Task: estimate the r2SCAN shifted to the HSE06 gap result for tetragonal Cs₂RbCd₂F₇ (I4/mmm, no. 139).
Answer: refractive index extrapolated to infinite wavelength 1.52, optical permittivity ε_opt 2.32, index of refraction at 589 nm 1.53, birefringence in the long-wavelength limit 0.002, birefringence Δn at 589 nm 0.002 and Abbe number (νd) 75

Task: estimate the r2SCAN shifted to the HSE06 gap result for orthorhombic Rb₂HPO₃ (Pnma, no. 62).
Answer: refractive index extrapolated to infinite wavelength 1.55, optical permittivity ε_opt 2.40, index of refraction at 589 nm 1.56, birefringence in the long-wavelength limit 0.008, birefringence Δn at 589 nm 0.010 and Abbe number (νd) 63

Task: estimate the r2SCAN+rVV10 shifted to the HSE06 gap result for NpTeCl (Pmmn).
Answer: refractive index extrapolated to infinite wavelength 2.40, optical permittivity ε_opt 5.75, index of refraction at 589 nm 2.75, birefringence in the long-wavelength limit 0.410, birefringence Δn at 589 nm 0.634 and direct optical absorption onset E_onset at 1 μm⁻¹ 2.17 eV

Q: What does r2SCAN shifted to the HSE06 gap give for tetragonal EuBi₂O₄I (P4/mmm, no. 123)?
A: The refractive index extrapolated to infinite wavelength is 2.32, the optical permittivity ε_opt is 5.38, the index of refraction at 589 nm is 2.46, the birefringence in the long-wavelength limit is 0.092, the birefringence Δn at 589 nm is 0.135 and the direct optical absorption onset E_onset at 1 μm⁻¹ is 2.20 eV.

Task: estimate the r2SCAN+rVV10 shifted to the HSE06 gap result for hexagonal KAgTe (P6₃/mmc, no. 194).
Answer: refractive index extrapolated to infinite wavelength 2.53, optical permittivity ε_opt 6.43, index of refraction at 589 nm 2.95, birefringence in the long-wavelength limit 0.576, birefringence Δn at 589 nm 0.986 and direct optical absorption onset E_onset at 1 μm⁻¹ 1.44 eV

Task: estimate the r2SCAN+rVV10 shifted to the HSE06 gap result for rhombohedral K₄La₃NpSe₈ (R3̄m, no. 166).
Answer: refractive index extrapolated to infinite wavelength 2.25, optical permittivity ε_opt 5.07, index of refraction at 589 nm 2.48, birefringence in the long-wavelength limit 0.180, birefringence Δn at 589 nm 0.366 and direct optical absorption onset E_onset at 1 μm⁻¹ 2.14 eV

Q: What does r2SCAN shifted to the HSE06 gap+SOC give for monoclinic Na₂Pb₃ThS₆ (C2/m, no. 12)?
A: The refractive index extrapolated to infinite wavelength is 2.77, the optical permittivity ε_opt is 7.68, the index of refraction at 589 nm is 3.10, the birefringence in the long-wavelength limit is 0.116, the birefringence Δn at 589 nm is 0.162 and the direct optical absorption onset E_onset at 1 μm⁻¹ is 2.45 eV.

Task: estimate the r2SCAN shifted to the HSE06 gap result for monoclinic PbSe₂O₅ (P2₁/c, no. 14).
Answer: refractive index extrapolated to infinite wavelength 2.01, optical permittivity ε_opt 4.03, index of refraction at 589 nm 2.06, birefringence in the long-wavelength limit 0.050, birefringence Δn at 589 nm 0.052 and Abbe number (νd) 26

Q: What does r2SCAN+U shifted to the HSE06 gap give for monoclinic Ac₃AgCo₂O₉ (Cc, no. 9)?
A: The refractive index extrapolated to infinite wavelength is 2.87, the optical permittivity ε_opt is 8.22, the index of refraction at 589 nm is 4.10, the birefringence in the long-wavelength limit is 0.087, the birefringence Δn at 589 nm is 0.314 and the direct optical absorption onset E_onset at 1 μm⁻¹ is 1.66 eV.

Task: estimate the r2SCAN+rVV10 shifted to the HSE06 gap result for Rb2SrPb2S4 (C2/m).
Answer: refractive index extrapolated to infinite wavelength 2.37, optical permittivity ε_opt 5.60, index of refraction at 589 nm 2.64, birefringence in the long-wavelength limit 0.173, birefringence Δn at 589 nm 0.307 and direct optical absorption onset E_onset at 1 μm⁻¹ 2.07 eV

Task: estimate the r2SCAN shifted to the HSE06 gap+SOC result for tetragonal Ba₅Bi₂OSe (P4/mmm, no. 123).
Answer: refractive index extrapolated to infinite wavelength 2.96, optical permittivity ε_opt 8.74, index of refraction at 589 nm 3.00, birefringence in the long-wavelength limit 0.120, birefringence Δn at 589 nm 0.144 and direct optical absorption onset E_onset at 1 μm⁻¹ 0.61 eV

Q: What does r2SCAN shifted to the HSE06 gap+SOC give for SbAsTeSe2 (R3m)?
A: The refractive index extrapolated to infinite wavelength is 5.61, the optical permittivity ε_opt is 31.5, the index of refraction at 589 nm is 5.57, the birefringence in the long-wavelength limit is 0.725, the birefringence Δn at 589 nm is 1.390 and the direct optical absorption onset E_onset at 1 μm⁻¹ is 0.60 eV.

Task: estimate the r2SCAN+rVV10 shifted to the HSE06 gap result for orthorhombic Ba₂GaTiS₅ (Cmc2₁, no. 36).
Answer: refractive index extrapolated to infinite wavelength 2.30, optical permittivity ε_opt 5.29, index of refraction at 589 nm 2.43, birefringence in the long-wavelength limit 0.108, birefringence Δn at 589 nm 0.195 and direct optical absorption onset E_onset at 1 μm⁻¹ 2.49 eV

Q: What does r2SCAN+rVV10 shifted to the HSE06 gap give for K3LaCl6 (P21/c)?
A: The refractive index extrapolated to infinite wavelength is 1.59, the optical permittivity ε_opt is 2.54, the index of refraction at 589 nm is 1.61, the birefringence in the long-wavelength limit is 0.007, the birefringence Δn at 589 nm is 0.007 and the Abbe number (νd) is 50.

Experiment gives YTiO3 (Pnma) an electronic permittivity of 3.8 (along b, 25 K, far-infrared ellipsometry).
Q: What does r2SCAN+U shifted to the HSE06 gap give for monoclinic YTiO₃ (Cc, no. 9)?
A: The refractive index extrapolated to infinite wavelength is 2.32, the optical permittivity ε_opt is 5.38, the index of refraction at 589 nm is 2.59, the birefringence in the long-wavelength limit is 0.310, the birefringence Δn at 589 nm is 0.581 and the direct optical absorption onset E_onset at 1 μm⁻¹ is 1.87 eV.

Q: What does r2SCAN+U shifted to the HSE06 gap give for rhombohedral InCrF₆ (R3̄, no. 148)?
A: The refractive index extrapolated to infinite wavelength is 1.52, the optical permittivity ε_opt is 2.31, the index of refraction at 589 nm is 1.53, the birefringence in the long-wavelength limit is 0.006, the birefringence Δn at 589 nm is 0.006 and the Abbe number (νd) is 65.

Q: What does r2SCAN shifted to the HSE06 gap give for monoclinic LiLaS₂ (P2₁/c, no. 14)?
A: The refractive index extrapolated to infinite wavelength is 2.37, the optical permittivity ε_opt is 5.59, the index of refraction at 589 nm is 2.49, the birefringence in the long-wavelength limit is 0.037, the birefringence Δn at 589 nm is 0.042 and the Abbe number (νd) is 14.

Task: estimate the r2SCAN+U+rVV10 shifted to the HSE06 gap result for orthorhombic ordered VOBr₀.₅Cl₀.₅ (Pmm2, no. 25).
Answer: refractive index extrapolated to infinite wavelength 2.03, optical permittivity ε_opt 4.11, index of refraction at 589 nm 2.09, birefringence in the long-wavelength limit 0.105, birefringence Δn at 589 nm 0.110 and Abbe number (νd) 20

Task: estimate the r2SCAN shifted to the HSE06 gap result for monoclinic K₂CAsPO₇ (P2₁/m, no. 11).
Answer: refractive index extrapolated to infinite wavelength 1.59, optical permittivity ε_opt 2.54, index of refraction at 589 nm 1.62, birefringence in the long-wavelength limit 0.049, birefringence Δn at 589 nm 0.061 and Abbe number (νd) 41

Q: What does r2SCAN shifted to the HSE06 gap give for CsK2Ho(PO4)2 (P-3m1)?
A: The refractive index extrapolated to infinite wavelength is 1.63, the optical permittivity ε_opt is 2.66, the index of refraction at 589 nm is 1.65, the birefringence in the long-wavelength limit is 0.001, the birefringence Δn at 589 nm is 0.001 and the Abbe number (νd) is 68.

Q: What does r2SCAN shifted to the HSE06 gap give for monoclinic Rb₂K₃NaF₆ (C2/m, no. 12)?
A: The refractive index extrapolated to infinite wavelength is 1.40, the optical permittivity ε_opt is 1.97, the index of refraction at 589 nm is 1.41, the birefringence in the long-wavelength limit is 0.001, the birefringence Δn at 589 nm is 0.001 and the Abbe number (νd) is 96.

Task: estimate the r2SCAN+rVV10 shifted to the HSE06 gap result for triclinic Rb₂NpPuBr₈ (P1̄, no. 2).
Answer: refractive index extrapolated to infinite wavelength 1.74, optical permittivity ε_opt 3.04, index of refraction at 589 nm 1.78, birefringence in the long-wavelength limit 0.081, birefringence Δn at 589 nm 0.106 and direct optical absorption onset E_onset at 1 μm⁻¹ 2.81 eV

Q: What does r2SCAN+U+rVV10 shifted to the HSE06 gap give for monoclinic K₂MoO₃(C₂O₄)·H₂O (P2₁/c, no. 14)?
A: The refractive index extrapolated to infinite wavelength is 1.73, the optical permittivity ε_opt is 3.00, the index of refraction at 589 nm is 1.77, the birefringence in the long-wavelength limit is 0.115, the birefringence Δn at 589 nm is 0.121 and the Abbe number (νd) is 28.

Q: What does r2SCAN+U+rVV10 shifted to the HSE06 gap give for rhombohedral KNa₂VBr₆ (R3, no. 146)?
A: The refractive index extrapolated to infinite wavelength is 1.78, the optical permittivity ε_opt is 3.17, the index of refraction at 589 nm is 1.84, the birefringence in the long-wavelength limit is 0.004, the birefringence Δn at 589 nm is 0.009 and the Abbe number (νd) is 15.

Task: estimate the r2SCAN+rVV10 shifted to the HSE06 gap result for Na4Tm3ScTe8 (R-3m).
Answer: refractive index extrapolated to infinite wavelength 2.65, optical permittivity ε_opt 7.03, index of refraction at 589 nm 3.04, birefringence in the long-wavelength limit 0.198, birefringence Δn at 589 nm 0.398 and direct optical absorption onset E_onset at 1 μm⁻¹ 2.13 eV

Task: estimate the r2SCAN+U+rVV10 shifted to the HSE06 gap result for rhombohedral K₂MnGeBr₆ (R3̄, no. 148).
Answer: refractive index extrapolated to infinite wavelength 2.05, optical permittivity ε_opt 4.19, index of refraction at 589 nm 2.16, birefringence in the long-wavelength limit 0.029, birefringence Δn at 589 nm 0.030 and Abbe number (νd) 12

Q: What does r2SCAN shifted to the HSE06 gap give for SmSnF7 (P21/c)?
A: The refractive index extrapolated to infinite wavelength is 1.46, the optical permittivity ε_opt is 2.13, the index of refraction at 589 nm is 1.47, the birefringence in the long-wavelength limit is 0.011, the birefringence Δn at 589 nm is 0.012 and the Abbe number (νd) is 89.

Task: estimate the r2SCAN shifted to the HSE06 gap result for monoclinic ordered NaLiPS₃ (C2/m, no. 12).
Answer: refractive index extrapolated to infinite wavelength 2.08, optical permittivity ε_opt 4.31, index of refraction at 589 nm 2.15, birefringence in the long-wavelength limit 0.134, birefringence Δn at 589 nm 0.144 and Abbe number (νd) 21

Q: What does r2SCAN shifted to the HSE06 gap give for trigonal Fr₂NaCoH₆ (P3̄m1, no. 164)?
A: The refractive index extrapolated to infinite wavelength is 1.73, the optical permittivity ε_opt is 3.00, the index of refraction at 589 nm is 1.77, the birefringence in the long-wavelength limit is 0.028, the birefringence Δn at 589 nm is 0.032 and the Abbe number (νd) is 29.

Task: estimate the r2SCAN+rVV10 shifted to the HSE06 gap result for monoclinic K₂LaSbTe₄ (P2/m, no. 10).
Answer: refractive index extrapolated to infinite wavelength 2.97, optical permittivity ε_opt 8.79, index of refraction at 589 nm 3.89, birefringence in the long-wavelength limit 0.383, birefringence Δn at 589 nm 1.103 and direct optical absorption onset E_onset at 1 μm⁻¹ 2.01 eV

Q: What does r2SCAN+rVV10 shifted to the HSE06 gap give for NbAtCl3 (Immm)?
A: The refractive index extrapolated to infinite wavelength is 2.38, the optical permittivity ε_opt is 5.66, the index of refraction at 589 nm is 2.70, the birefringence in the long-wavelength limit is 0.152, the birefringence Δn at 589 nm is 0.332 and the direct optical absorption onset E_onset at 1 μm⁻¹ is 2.29 eV.

Q: What does r2SCAN+rVV10 shifted to the HSE06 gap give for monoclinic AlSe₂ (C2/m, no. 12)?
A: The refractive index extrapolated to infinite wavelength is 2.61, the optical permittivity ε_opt is 6.82, the index of refraction at 589 nm is 2.88, the birefringence in the long-wavelength limit is 0.398, the birefringence Δn at 589 nm is 0.593 and the direct optical absorption onset E_onset at 1 μm⁻¹ is 2.34 eV.